Calculations on ordered Ba0.8Sr0.2Au [P4/mmm, #123] with PET-MAD-S 1.6 (machine-learned potential) yield a bulk modulus B0 of 42 GPa.

With r2SCAN meta-GGA, we obtain for PdCu2Pt3Rh3Ti3 [P-1, #2] a bulk modulus B0 of 229 GPa.

With MACE-MPA-0 (machine-learned potential), we obtain for PdNiCo3Fe5 [Cm, #8] a bulk modulus B0 of 188 GPa.

With MACE-MPA-0+D3(BJ) (machine-learned potential), we obtain for ordered InTe0.5Se0.5 [P63mc, #186] a bulk modulus B0 of 25 GPa.

Calculations on RuZr6Se2 [P-62m, #189] with HSE06 hybrid DFT yield a bulk modulus B0 of 130 GPa.

With PET-MAD-S 1.6 (machine-learned potential), we obtain for ZnIn2N [Cmcm, #63] a bulk modulus B0 of 81 GPa.

With PET-OMat-S (machine-learned potential), we obtain for MgTiPdIn [P4mm] a bulk modulus B0 of 75 GPa.

With PET-OMat-S (machine-learned potential), we obtain for AuPd2Zr2 [Cmcm, #63] a bulk modulus B0 of 134 GPa.

With DFT (PBEsol), we obtain for ordered TiAuAl0.25In0.75 [Imm2, #44] a bulk modulus B0 of 132 GPa.

With PET-OMat-S (machine-learned potential), we obtain for ZrTiPt10 [C2/m] a bulk modulus B0 of 227 GPa.

With PET-OMAD-S (machine-learned potential), we obtain for BiZnBaSb [I4/mmm, #139] a bulk modulus B0 of 35 GPa.

With PET-OMAD-S (machine-learned potential), we obtain for NbHf4C2N3 [I4mm, #107] a bulk modulus B0 of 255 GPa.

With MACE-MPA-0 (machine-learned potential), we obtain for ordered Mg0.25Zn0.5Hg0.25S0.25Se0.75 [Pm, #6] a bulk modulus B0 of 50 GPa.

With DFT (PBEsol), we obtain for Ti3KO6 [P21/m, #11] a bulk modulus B0 of 104 GPa.

Calculations on Ta2ZnN4 [Fd-3m, #227] with MACE-MPA-0 (machine-learned potential) yield a bulk modulus B0 of 184 GPa.

Calculations on Sc4Au3Ge [R-3m] with DFT (PBEsol) yield a bulk modulus B0 of 108 GPa.

With AM05+U, we obtain for BeZn3S4 [P-43m] a bulk modulus B0 of 81 GPa.

With SevenNet-l3i5 (machine-learned potential), we obtain for Pd2TeSe6 [P-31m, #162] a bulk modulus B0 of 26 GPa.

With PET-OMAD-S (machine-learned potential), we obtain for ordered In0.5Ga0.5AlBSb3 [C2, #5] a bulk modulus B0 of 60 GPa.

With PET-OMat-S+D3(BJ) (machine-learned potential), we obtain for ordered Hf0.5Zr0.25Ti0.25PtS4 [C2/m, #12] a bulk modulus B0 of 43 GPa.

With r2SCAN+rVV10, we obtain for Rh3CoTe4Br4 [R3m, #160] a bulk modulus B0 of 34 GPa.

When PbSiO3 (P2/c) is measured, the bulk modulus is 52 GPa (synchrotron X-ray diffraction in a diamond anvil cell with helium). With AM05, we obtain for PbSiO3 (lead metasilicate) [Pm-3m, #221] a bulk modulus B0 of 224 GPa.

Calculations on ordered Si0.75Ge0.25S2 [P1, #1] with r2SCAN+D3(BJ) yield a bulk modulus B0 of 18 GPa.

Calculations on MgZn2Se3 [I-4m2] with DFT (PBEsol) yield a bulk modulus B0 of 58 GPa.